compound, space group, case, theory, remark, result, measured
triclinic SnPbGe2Si8, "P1, triclinic", -, DFT (PBEsol), without LO-TO splitting, highest optical phonon frequency at Γ 496 cm-1, -
tetragonal RbMgH2F, "P4/mmm, tetragonal", uniaxially strained by +1.5% along [110], SOGGA11, -, calculated smallest valence-to-conduction band gap at the same k-point 3.473 eV, -
Mg2CdZnO4, I-42m, "+2.4% biaxial strain in the (001) plane, other dimensions held", hybrid DFT (HSE06), -, calculated bandgap 2.87 eV, -
orthorhombic cadmium zinc selenide (CdZn2Se3), "Imm2, orthorhombic", -, DFT (r2SCAN), -, lattice constant a 4.094 Å; b lattice parameter 12.34 Å; unit-cell edge length c 5.844 Å; density 5.402 g/cm3; mean distance to the closest neighbouring atom 2.483 Å; minimum first-shell distance around Se 2.452 Å, -
Zr2SnS5Se, P3m1, at 1 GPa, TASK, -, calculated bandgap 1.16 eV, -
Tl3Ga3SeS2Te3, P1, -, HSE06+D3(BJ), -, calculated bandgap 0.75 eV, -
orthorhombic zinc yttrium oxide (ZnY2O4), "Cmcm, orthorhombic", -, DFT (r2SCAN), -, directional harmonic mean hole mass ⟨1/mh*⟩⁻¹ 1.241 m_e, -
orthorhombic copper indium sulfide (CuInS2), "Pmn21, orthorhombic", -, PET-OMAD-S (machine-learned potential), -, V/N 20.9 Å^3/atom, CuInS2 (I-42d): volume 21.20 Å³/atom (diffraction)
MoSTe, R3m, -, PBEsol+DMFT, -, largest lasting magnetic moment of any d shell in the paramagnetic regime 0.067 Bohr magnetons; largest instantaneous d-shell magnetic moment 1.765 Bohr magnetons, -
spinel MgV2O4, Fd-3m, +1.6% uniaxial strain along [001], DFT-LDA, not the ground state, magnetic moment per atom 0.47 μB/atom, -
hexagonal hafnium cobalt phosphide (HfCoP), "P-62m, hexagonal", -, PBEsol+DMFT, -, calculated bandgap 0.00 eV, -
Sc2BiS4, C2/m, -, vdW-DF2, -, DOS near EF (about ±0.2 eV) 0.297 states/eV per atom, -
tetragonal ScAu5 intermetallic, "P4/mmm, tetragonal", -, hybrid DFT (HSE06), -, enthalpy of formation -0.40 eV atom⁻¹, -
rhombohedral ordered Mg0.25Cd0.75S0.5Se0.5, "R3m, rhombohedral", external pressure of 4.5 GPa, DFT (r2SCAN), without LO-TO splitting, highest optical phonon frequency at Γ 343 cm-1, -
Pb2ZnSe2Te, P-3m1, -, DFT (r2SCAN), doubtful: the gap is so narrow that the bands may be crossed or inverted, calculated bandgap 0.05 eV, -
orthorhombic ordered Ti4Zn0.5Cd0.5, "Cmmm, orthorhombic", -, DFT (r2SCAN), -, average nearest-neighbor distance around Cd (CN = 12) 2.910 Å, -
orthorhombic ordered Al1.5Ga0.5SiO5, "Pnn2, orthorhombic", -, DFT (PBEsol), without LO-TO splitting, highest optical phonon frequency at Γ 1068 cm-1, -
hexagonal Pt3Ag intermetallic, "P-6m2, hexagonal", -, r2SCAN+rVV10, -, V/N 15.6 Å^3/atom, Pt3Ag (Pm-3m): volume 14.83 Å³/atom (diffraction)
tetragonal ordered Cs0.5Rb0.5Au, "P4/mmm, tetragonal", -, DFT-LDA, -, V/N 31.6 Å^3/atom, -
cubic ZrNbAl4 intermetallic, "F-43m, cubic", -, hybrid DFT (HSE06), -, lowest Γ-point phonon frequency excluding acoustic modes (imaginary reported as negative) 148.4 cm-1, -
rhombohedral ordered MgS0.5Se0.5, "R-3m, rhombohedral", -, DFT (r2SCAN), -, V/N 18.9 Å^3/atom, -
ScFe4Au, F-43m, -, MACE-MPA-0 (machine-learned potential), -, longitudinal sound speed in the polycrystalline material 5.177 km/s; isotropic aggregate VS 2.814 km/s; θD^el 387.6 K, -
monoclinic ordered Mg0.75Zn0.25Se, "Cm, monoclinic", -, hybrid DFT (HSE06), -, largest normal-mode wavenumber at the simulation cell's Brillouin-zone center 320.7 cm-1, -
Cd4SnSSe4, R3m, -, DFT (PBEsol), -, calculated bandgap 0.00 eV, -
CsGaGeSeS3, P1, -, r2SCAN+D3(BJ)-ATM, doubtful, directional harmonic mean hole mass ⟨1/mh*⟩⁻¹ 1.409 m_e, -
orthorhombic zirconium vanadium aluminum nitride (Zr2VAlN2), "Imm2, orthorhombic", -, DFT (r2SCAN), -, density 5.741 g/cm3; mean distance to the closest neighbouring atom 2.061 Å; lattice constant a 4.223 Å; b lattice parameter 4.501 Å; unit-cell edge length c 8.779 Å; ⟨d⟩ from the Zr site to its 3 NNs 2.181 Å, -
trigonal gallium germanide (GaGe5), "P-3m1, trigonal", -, PET-MAD-S 1.6 (machine-learned potential), doubtful: it relaxed to a cell whose proportions differ from the given one's by over 8%; without LO-TO splitting, highest optical phonon frequency at Γ 154 cm-1, -
cubic zinc lead telluride (ZnPb3Te4), "P-43m, cubic", -, hybrid DFT (HSE06), -, directional harmonic mean hole mass ⟨1/mh*⟩⁻¹ 0.407 m_e, -
MgZrPdZn, F-43m, -, hybrid DFT (HSE06), doubtful: it includes the strain energy of another functional's geometry, enthalpy of formation -0.55 eV atom⁻¹, -
orthorhombic SnSe, "Pnma, orthorhombic", [010]–[100] shear strain: +2.25%, r2SCAN+rVV10, -, strain-induced change in total energy 0.735 meV atom⁻¹; shear stress 0.377 GPa, -
tetragonal TlInTe2, "I4/mcm, tetragonal", external pressure of 6 GPa, WC, -, V/N 27.0 Å^3/atom, TlInTe2 (I4/mcm) at ambient pressure: volume 32.28 Å³/atom (diffraction)
tetragonal GaBP2, "P-4m2, tetragonal", uniaxially strained by +0.8% along [100], HSEsol, -, calculated bandgap 1.11 eV, -